First-principles data

C₇H₈S (space group P2₁) by r2SCAN+D3(BJ) => hole mass (harmonic mean over directions) 5.228 m_e
Cs₄CrTe₄ (space group I-42m) by PBEsol => energy of formation -0.72 eV/atom
ordered Ag₅AuAl₀.₅In₁.₅ (space group Pmmm) by MACE-MPA-0 (machine-learned potential) => volume 18.5 Å³/atom
InZrSc₅Sn (space group Amm2) by PBEsol => density of states within about 0.2 eV of the Fermi level 1.660 states/eV per atom
Cu4O3 (space group I41/amd) by r2SCAN => volume 11.8 Å³/atom; vs observed: volume 12.09 Å³/atom (diffraction)
Pd₂AuBi₄ (space group R-3m) by r2SCAN => density of states within about 0.2 eV of the Fermi level 0.370 states/eV per atom
ordered Ta₀.₁Nb₀.₉ (space group P4/mmm), -1% isotropic strain within the (001) plane by MACE-MPA-0 (machine-learned potential) => energy relative to the unstrained cell 2.782 meV/atom, mean in-plane stress, positive in tension -2.475 GPa
Sr₂Pt₄AgSb₃ (space group P-4m2), under uniaxial strain of -4.5% in the [001] direction, other dimensions fixed by PET-MAD-S 1.6 (machine-learned potential) => energy relative to the unstrained cell 20.86 meV/atom, uniaxial stress, positive in tension -6.822 GPa
Ta₈In (space group I4/mmm) by r2SCAN => density 15.58 g/cm³, mean distance to the nearest neighbour 2.837 Å, lattice constant a 9.876 Å, lattice constant c 3.414 Å, mean distance from the Ta site to its 12 nearest neighbours 3.017 Å
CoGe₂F₆ (space group P-1) by rev-vdW-DF2 => density 3.784 g/cm³, mean distance to the nearest neighbour 1.915 Å, lattice constant a 4.973 Å, lattice constant b 5.002 Å, lattice constant c 6.072 Å, mean distance from the Co site to its 4 nearest neighbours 2.044 Å
MgLaAgSi₂ (space group I-4m2) by LDA => energy of formation -0.53 eV/atom
RhLi₇ (space group Fm-3m) by LDA => density of states within about 0.2 eV of the Fermi level 0.405 states/eV per atom
BiAsSe₃ (space group P2₁/m) by PBEsol => volume 26.4 Å³/atom
Ca4BiSe2Cl (space group I4/mmm) by BLYP => computed smallest direct gap 1.329 eV
MnPt7 (space group I4/mmm) by MACE-MPA-0 (machine-learned potential) => volume 15.5 Å³/atom
Co4ZnGa3 (space group R-3m) by HSE03 => volume 11.5 Å³/atom
CsTlCu₂Br₄ (space group I222) by HSEsol => volume 33.8 Å³/atom
K₂SrPbSi₂O₇ (space group P3) by r2SCAN => volume 16.8 Å³/atom
InPd₆Te (space group P4/mmm), +1% [110] uniaxial strain by SevenNet-l3i5 (machine-learned potential) => energy relative to the unstrained cell 0.484 meV/atom, uniaxial stress, positive in tension 0.903 GPa
HfZrN₂O (space group I4mm) by RPA@r2SCAN => energy of formation -2.21 eV/atom
RbMgCrCl6 (space group P312), spins alternating (10-10) planes by r2SCAN => density 2.454 g/cm³, mean distance to the nearest neighbour 2.476 Å
B2S2O9 (space group C2) by SevenNet-0+D3(BJ) (machine-learned potential) => volume 10.9 Å³/atom
ordered Cd₀.₆Zn₀.₄Se₀.₆Te₀.₄ (space group Cm) by PBEsol => energy of formation -0.50 eV/atom
CaPt2Au4 (space group I4/mmm) by PET-OMat-S (machine-learned potential) => volume 19.0 Å³/atom
Mn₆CoAl (space group P4/mmm) by PBEsol+DMFT => computed band gap 0.00 eV
NaTaF₆ (space group Fm-3m) by PET-OMat-S+D3(BJ) (machine-learned potential) => volume 18.6 Å³/atom
PuIn3 (space group P4/mmm) by MACE-MPA-0 (machine-learned potential) (remark: not the ground state) => energy of formation -0.29 eV/atom
CaCu₂Al (space group R-3m) by MACE-MPA-0 (machine-learned potential) => shear modulus (Hill average) 30.87 GPa, Young's modulus (Hill average) 76.44 GPa, elastic constant C11 139.9 GPa, elastic constant C12 47.65 GPa, elastic constant C13 11.45 GPa, elastic constant C33 63.83 GPa
CaZnPH (space group P6₃mc) by AM05 => computed smallest direct gap 1.872 eV
YSc₂InN (space group P4/mmm) by MACE-MPA-0 (machine-learned potential) => bulk modulus 88 GPa
PbZrO3 (space group P21/m), +2.4% uniaxial strain along [010] by SCAN0 => computed smallest direct gap 5.114 eV
Al8N3As4Sb (space group P3m1) by r2SCAN => density 3.842 g/cm³, mean distance to the nearest neighbour 2.152 Å, lattice constant a 3.707 Å, lattice constant c 24.67 Å